According to B3LYP, cubic perovskite TlMnCl3 [Pm-3m] has a bulk modulus K of 32 GPa.
At the HSE06+D3 level, orthorhombic TmFeO3 shows a volume of 10.7 Å3/atom. As measured, TmFeO3 (Pnma) has a volume of 11.10 Å³/atom (diffraction).
According to r2SCAN+D4, cubic SiB6 has an E_form of 0.50 eV atom⁻¹. Measurements on SiB6 (phase not stated) find a formation enthalpy of -122 kJ/mol.
At the RPBE level, Tl3AsSe3 [R3m] (remark: it relaxed far from the starting structure) shows an E_form of -0.33 eV atom⁻¹.
At the HSE06, corrected for spin-orbit coupling level, marcasite-type OsAs2 shows an E_form of -0.36 eV atom⁻¹.
According to r2SCAN0, alpha-As2Te3 has a computed Eg (direct) of 1.45 eV. Experiment gives it a band gap of 1.0 eV (monoclinic, 0 K).
According to PBE+D3, full-Heusler Ni2HfSn [Fm-3m] has a volume of 15.0 Å3/atom. Experiment gives it a volume of 15.19 Å³/atom (diffraction).
At the DFT-PBE level, orthorhombic GdAlO3 shows a computed Eg (direct) of 3.38 eV. In experiments on it, the optical gap is 7.08 eV (host exciton energy).
According to PBE0, cubic perovskite KMnF3 [Pm-3m] (remark: in its own antiferromagnetic order) has a magnetic moment per atom of 0.00 Bohr magnetons per atom.
At the DFT-PBE level, Ag6Mo10O33 [P-1] (remark: it relaxed far from the starting structure) shows an E_form of -1.60 eV atom⁻¹.
According to PBE0, BaCuSeF [P4/nmm] has an E_form of -2.25 eV atom⁻¹.
According to vdW-DF3-opt2, Sr3Cu2Sc2O5S2 [I4/mmm] has an a-axis lattice constant of 4.066 Å and a cell parameter along the c axis of 25.713 Å. Experimentally, it has a = 4.07, c = 26.02 Å (powder X-ray diffraction).